First-principles data

Ge3As2P (C2/m) by HSE → calculated band gap 1.0 eV
chalcopyrite CdSiAs2 (I-42d, #122) by r2SCANh → calculated band gap 1.6 eV; vs expt.: band gap 1.55 eV